Q: What does PET-MAD-S 1.6+D3(BJ) (machine-learned potential) give for P-AuBr?
A: The elastic stiffness c44 is 9.76 GPa and the Hill-averaged Poisson ratio is 0.334.

Q: What does SevenNet-0+D3(BJ) (machine-learned potential) give for BiSb$_3$Se$_3$Te$_3$ (R3m)?
A: The elastic stiffness c44 is 12.24 GPa and the Hill-averaged Poisson ratio is 0.372.

Q: What does MACE-MPA-0 (machine-learned potential) give for TaMnFe$_4$ (P$\bar{6}$m2)?
A: The elastic stiffness c44 is 74.48 GPa.

Q: What does rigid-ion Morse (force field) give for SrAl$_2$SnO$_6$ (P4/mmm)?
A: The elastic stiffness c44 is 109.4 GPa, the Hill-averaged Poisson ratio is 0.335, the isotropic aggregate V$_P$ is 7.157 km/s, the isotropic aggregate V$_S$ is 3.564 km/s and the elastic-constant Debye temperature T$_D$ is 546.1 K.

Q: What does DFT-r2SCAN give for ScCu (Pm$\bar{3}$m) (with the lattice vectors of ScAg)?
A: The elastic stiffness c44 is 31.20 GPa, the Hill-averaged Poisson ratio is 0.212, the isotropic aggregate V$_P$ is 4.351 km/s, the isotropic aggregate V$_S$ is 2.631 km/s and the elastic-constant Debye temperature T$_D$ is 318.9 K.

Task: estimate the DFT-PBEsol result for Cd3S2Te (P3m1).
Answer: elastic stiffness c44 12.64 GPa, Hill-averaged Poisson ratio 0.368, isotropic aggregate V$_P$ 3.703 km/s, isotropic aggregate V$_S$ 1.692 km/s and elastic-constant Debye temperature T$_D$ 187.6 K

Q: What does DFT-PBE give for Hg$_3$ZnSSe$_3$ (R3m) (with the lattice vectors of Cd$_3$ZnSSe$_3$) (remark: doubtful)?
A: The elastic stiffness c44 is 12.25 GPa, the Hill-averaged Poisson ratio is 0.370, the isotropic aggregate V$_P$ is 3.192 km/s, the isotropic aggregate V$_S$ is 1.451 km/s and the elastic-constant Debye temperature T$_D$ is 162.1 K.

Q: What does MACE-MPA-0 (machine-learned potential) give for Mo2Fe2N (P4/mmm)?
A: The elastic stiffness c44 is 76.25 GPa, the Hill-averaged Poisson ratio is 0.311, the isotropic aggregate V$_P$ is 6.067 km/s, the isotropic aggregate V$_S$ is 3.180 km/s and the elastic-constant Debye temperature T$_D$ is 462.6 K.

Task: estimate the PET-OMat-S (machine-learned potential) result for In$_2$GaAlN$_4$ (P3m1).
Answer: elastic stiffness c44 62.09 GPa

Q: What does MACE-MPA-0 (machine-learned potential) give for ZrNbWC3 (P3m1)?
A: The elastic stiffness c44 is 201.2 GPa, the Hill-averaged Poisson ratio is 0.289, the isotropic aggregate V$_P$ is 7.550 km/s, the isotropic aggregate V$_S$ is 4.115 km/s and the elastic-constant Debye temperature T$_D$ is 604.9 K.

Task: estimate the MACE-MPA-0 (machine-learned potential) result for La$_2$Au$_4$AgPb (R$\bar{3}$m).
Answer: elastic stiffness c44 8.44 GPa

Task: estimate the PET-OMAD-S+D3(BJ) (machine-learned potential) result for CdSe (P3$_2$21) (remark: doubtful).
Answer: elastic stiffness c44 43.27 GPa, Hill-averaged Poisson ratio 0.319, isotropic aggregate V$_P$ 4.101 km/s, isotropic aggregate V$_S$ 2.116 km/s and elastic-constant Debye temperature T$_D$ 253.6 K
Experimentally, CdSe (P63mc) has a Poisson's ratio of 0.37, a longitudinal speed of sound of 3.57 km/s (single crystal, low temperature, resonant Brillouin scattering) and a Debye temperature of 181 K. Experimentally, CdSe (hexagonal, class 6mm, P63mc) has a transverse speed of sound of 1540 m/s (piezoelectrically stiffened shear mode v4D).

Q: What does PET-OMat-S (machine-learned potential) give for FeCoNi$_2$ (P$\bar{3}$m1)?
A: The elastic stiffness c44 is 72.73 GPa, the Hill-averaged Poisson ratio is 0.294, the isotropic aggregate V$_P$ is 5.702 km/s, the isotropic aggregate V$_S$ is 3.081 km/s and the elastic-constant Debye temperature T$_D$ is 460.5 K.

Q: What does EAM (force field) give for CoAg$_2$Cu (R3m)?
A: The elastic stiffness c44 is 36.08 GPa, the Hill-averaged Poisson ratio is 0.355, the isotropic aggregate V$_P$ is 4.320 km/s, the isotropic aggregate V$_S$ is 2.046 km/s and the elastic-constant Debye temperature T$_D$ is 280.6 K.

Task: estimate the rigid-ion Morse (force field) result for Sr$_2$ZrTiO$_6$ (Amm2) (remark: doubtful).
Answer: elastic stiffness c44 90.31 GPa, Hill-averaged Poisson ratio 0.257, isotropic aggregate V$_P$ 7.784 km/s, isotropic aggregate V$_S$ 4.454 km/s and elastic-constant Debye temperature T$_D$ 621.6 K

Q: What does SevenNet-0+D3(BJ) (machine-learned potential) give for trigonal LiNbO$_3$?
A: The elastic stiffness c44 is 45.99 GPa, the Hill-averaged Poisson ratio is 0.291, the isotropic aggregate V$_P$ is 6.125 km/s, the isotropic aggregate V$_S$ is 3.325 km/s and the elastic-constant Debye temperature T$_D$ is 500.3 K.
As measured, it has a C44 of 60 GPa (trigonal, 298 K), a Poisson's ratio of 0.258 (trigonal, single crystal, 293 K, Hill average of single-crystal constants, adiabatic, resonance), a longitudinal speed of sound of 7.4 km/s, a transverse speed of sound of 3.57 km/s and a Debye temperature of 560 K (hexagonal, single crystal).

Q: What does revPBE give for Pd$_3$Hg (Pm$\bar{3}$m)?
A: The elastic stiffness c44 is 59.89 GPa, the Hill-averaged Poisson ratio is 0.380, the isotropic aggregate V$_P$ is 3.751 km/s, the isotropic aggregate V$_S$ is 1.651 km/s and the elastic-constant Debye temperature T$_D$ is 215.7 K.

Task: estimate the BLYP result for NbFeP (F$\bar{4}$3m).
Answer: elastic stiffness c44 91.93 GPa, Hill-averaged Poisson ratio 0.286, isotropic aggregate V$_P$ 6.778 km/s, isotropic aggregate V$_S$ 3.712 km/s and elastic-constant Debye temperature T$_D$ 500.0 K

Task: estimate the MACE-MPA-0 (machine-learned potential) result for MgGeN$_2$ (P3m1).
Answer: elastic stiffness c44 53.97 GPa, Hill-averaged Poisson ratio 0.277, isotropic aggregate V$_P$ 7.271 km/s, isotropic aggregate V$_S$ 4.039 km/s and elastic-constant Debye temperature T$_D$ 577.1 K

Task: estimate the DFT-r2SCAN result for CsCl-type RuGa.
Answer: elastic stiffness c44 123.0 GPa, Hill-averaged Poisson ratio 0.304, isotropic aggregate V$_P$ 5.895 km/s, isotropic aggregate V$_S$ 3.130 km/s and elastic-constant Debye temperature T$_D$ 437.1 K

Task: estimate the GFN1-xTB (tight binding) result for GaAlP2 (P-4m2).
Answer: elastic stiffness c44 47.84 GPa

Q: What does AM05 give for face-centered cubic Ir?
A: The elastic stiffness c44 is 292.8 GPa, the Hill-averaged Poisson ratio is 0.237, the isotropic aggregate V$_P$ is 5.644 km/s, the isotropic aggregate V$_S$ is 3.312 km/s and the elastic-constant Debye temperature T$_D$ is 454.1 K.
Experiment gives it a C44 of 256 GPa (fcc, 298 K), a Poisson's ratio of 0.26 (fcc, 298 K, annealed), a longitudinal speed of sound of 5.32 km/s (polycrystal), a transverse speed of sound of 3.29 km/s (polycrystal) and a Debye temperature of 425 K (A1).

Task: estimate the PET-OMAD-S (machine-learned potential) result for Cs2GeSnCl6 (P4/mmm).
Answer: elastic stiffness c44 7.67 GPa

Task: estimate the DFT-r2SCAN result for Ge$_3$C$_5$ (P$\bar{4}$3m).
Answer: elastic stiffness c44 229.0 GPa, Hill-averaged Poisson ratio 0.163, calculated Vickers hardness (empirical relation) 29.23 GPa, isotropic aggregate V$_P$ 9.205 km/s, isotropic aggregate V$_S$ 5.843 km/s and elastic-constant Debye temperature T$_D$ 882.9 K